First-principles data

1. Ti2AuAg (Pmm2): EAM (force field) shear modulus (Hill average) 30.00 GPa, Young's modulus (Hill average) 83.16 GPa, Poisson's ratio (Hill average) 0.386, longitudinal speed of sound in a polycrystal 4.161 km/s, transverse speed of sound in a polycrystal 1.792 km/s, elastic Debye temperature 230.8 K
2. AgAuB2O4 (C2): MGGAC calculated smallest direct gap 2.425 eV
3. Cr2HfN5Ti2 (R3m): SevenNet-l3i5 (machine-learned potential) (remark: without LO-TO splitting) highest zone-center phonon 585 cm⁻¹
4. Mn2CoS2O4 (Cm), +1.6% uniaxial strain along [010], other dimensions held: rev-vdW-DF2 magnetic moment 0.57 μB per atom
5. CuAg7 (I4/mmm): GGA-PBEsol density 10.58 g/cm³, mean distance from the Cu site to its 12 nearest neighbours 2.833 Å
6. RuTi7 (I4/mmm): PET-OMat-S (machine-learned potential) volume 16.5 Å³ per atom
7. Al5AsGaP5 (Pmm2): r²SCAN volume 20.9 Å³ per atom
8. MoS8Sn2W (P3m1), uniaxial [1-100] strain of -0.5%: MACE-MPA-0+D3(BJ) (machine-learned potential) (remark: doubtful) energy relative to the unstrained cell 0.252 meV/atom, uniaxial stress, positive in tension -0.797 GPa
9. BeCd2Te2Se (Cm): PBEsol+U calculated band gap 0.74 eV
10. rutile ruthenium dioxide: GGA-PBEsol volume 10.3 Å³ per atom; vs experiment: volume 10.46 Å³/atom (diffraction)
11. Br6CdSi (R-3): r²SCAN shear modulus (Hill average) 14.89 GPa, Young's modulus (Hill average) 38.02 GPa, elastic constant C11 43.01 GPa, elastic constant C12 14.56 GPa, elastic constant C13 20.67 GPa
12. xenon tetrafluoride (XeF4) (I4/m), at a pressure of 2 GPa: G0W0+BSE binding energy of the lowest direct exciton 2.943 eV, energy of the lowest bright exciton 5.727 eV, refractive index at 589 nm with excitons 1.679
13. La2STeH2 (P-3m1): HSE lattice constant a 4.133 Å, lattice constant c 8.174 Å, density 6.035 g/cm³, mean distance to the nearest neighbour 2.635 Å, shortest distance from S to its first shell of neighbours 3.021 Å, longest distance from S to its first shell of neighbours 3.047 Å
14. Ir7Sb (Fm-3m): GFN1-xTB (tight binding) lowest optical phonon at the zone centre (negative if imaginary) 72.73 cm⁻¹
15. PtSiZr (Pnma): r²SCAN volume 16.4 Å³ per atom; vs experiment: volume 16.17 Å³/atom (295 K, diffraction)
16. BiCu2InSe4 (I-42m): DFT-LDA electron effective mass 0.50 electron masses
17. BaCo3Ni2 (P6/mmm): GGA-PBEsol transverse speed of sound in a polycrystal 2.012 km/s, elastic Debye temperature 276.9 K
18. CSn5 (Fmmm): optB88-vdW density of states within about 0.4 eV of the Fermi level 0.321 states/eV per atom
19. C10H8N6 (P21), at a pressure of 0.5 GPa: r2SCAN+D3(BJ) (remark: doubtful) hole mass (harmonic mean over directions) 7.416 m_e
20. BaFSbSe2 (P21/c): rVV10 calculated band gap 0.99 eV
21. Fe2NiPdPt2 (P4mm): GGA-PBEsol magnetic moment 1.24 μB per atom
22. CrGe4TaTi4 (P3m1): HSE (remark: doubtful) volume 18.4 Å³ per atom
23. CsH7Y2 (Cmmm): GGA-PBEsol calculated smallest direct gap 2.001 eV
24. Pb2SSe3Sn2 (P3m1): GGA-PBEsol formation energy -0.35 eV per atom
25. F6MnTl (R-3): PBEsol+SOC calculated band gap 0.00 eV
26. AgCsNpS3 (Cmcm), +3.6% biaxial strain parallel to (001): vdW-DF2 magnetic moment 0.50 μB per atom
27. AgPt3Si6 (R-3m): BEEF-vdW volume 17.2 Å³ per atom
28. Al2N2NbV3 (P3m1), +3% biaxial strain parallel to (11-20): DFT-LDA density of states within about 0.2 eV of the Fermi level 0.648 states/eV per atom
29. Pt4Si4TiZr2 (Immm), uniaxial [010] strain of +1.2%: PBEsol+DMFT largest lasting moment of a d shell in the paramagnet 0.250 μB, largest instantaneous moment of a d shell 1.629 μB, mass enhancement of the quasiparticles 1.113
30. La4PtPS2 (P2/m): GGA-PBEsol density of states within about 0.2 eV of the Fermi level 0.627 states/eV per atom
31. Ag2CuInY4 (R-3m), keeping the La4CuAg2In lattice: r²SCAN mean distance to the nearest neighbour 3.176 Å, mean distance from the Y site to its first shell of neighbours 3.416 Å
32. Cd3Mg2S3Se2 (Imm2), uniaxial [001] strain of +1%: HSE calculated smallest direct gap 2.339 eV, energy relative to the unstrained cell 0.195 meV/atom, uniaxial stress, positive in tension 0.283 GPa